First-principles data

Crystal	Space group	Case	Theory	Remark	Result	measured
orthorhombic Al<sub>2</sub>GaIn<sub>3</sub>Sb<sub>6</sub>	Pmm2	-	r²SCAN	-	calculated smallest direct gap 0.596 eV	-
orthorhombic AlV<sub>2</sub>	Cmcm	-	SCAN+rVV10	-	volume 14 Å³/atom	-
AuGaSnS4	I-4	-	r2SCAN+SOC	-	formation energy -0.5 eV/atom	-
zinc-blende InP	F-43m	+3.6% shear strain between [110] and [001]	LDA (VWN)	-	calculated smallest direct gap 0.234 eV	unstrained InP (cubic (-43m), F-43m): band gap 1.35 eV
orthorhombic Cd<sub>2</sub>MgS<sub>2</sub>Se	Imm2	-	PET-OMAD-S (machine-learned potential)	-	formation energy -0.8 eV/atom	-
monoclinic GaAl<sub>2</sub>B<sub>2</sub>P<sub>5</sub>	Cm	-	HSE	-	lowest optical phonon at the zone centre (negative if imaginary) 109.2 cm⁻¹	-
orthorhombic Ga<sub>3</sub>InPSb<sub>2</sub>As	Pmm2	-3% strain along [001], no Poisson relaxation	M06-SX	-	calculated smallest direct gap 0.720 eV	-
Hf4Si2CN	P-3m1	-	optB86b-vdW	-	formation energy -1.1 eV/atom	-
orthorhombic AlCo<sub>3</sub>Ta<sub>2</sub>	Cmmm	-	r²SCAN	-	lowest optical phonon at the zone centre (negative if imaginary) 47.92 cm⁻¹	-
La6As2SbBi3	C2/m	-	r2SCAN+SOC	-	density of states within about 0.4 eV of the Fermi level 0.180 states/eV per atom	-
kesterite-type CZTSe	-	ε<sub>biax</sub> = +0.5% in the (100) plane	r²SCAN	without LO-TO splitting	highest zone-center phonon frequency 224 cm-1	unstrained Cu2ZnSnSe4 (I-4): highest zone-centre phonon 236 cm⁻¹ (powder, Raman)
CaS	P63/mmc	+1% uniaxial strain along [11-20]	BEEF-vdW	-	energy relative to the unstrained cell 0.580 meV/atom; uniaxial stress, positive in tension 0.843 GPa	-
cubic InCu<sub>3</sub>	Pm-3m	-	MS2	-	volume 14 Å³/atom	-
cubic Zn<sub>2</sub>AuTi	F-43m	-	SCAN+rVV10	-	density of states within about 0.2 eV of the Fermi level 0.430 states/eV per atom; mean Fermi velocity 4.515 10⁵ m/s	-
Ti2Pt2NiCuAl2	P-4m2	at 2.5 GPa	PET-OMat-S (machine-learned potential)	-	lowest optical phonon at the zone centre (negative if imaginary) -32.57 cm⁻¹	-
rhombohedral VSiC<sub>2</sub>	R3m	-	r²SCAN	-	resistivity times mean free path, ρλ (in the basal plane) 17.02 10⁻¹⁶ Ω m²; resistivity times mean free path, ρλ (along c) 11.97 10⁻¹⁶ Ω m²	-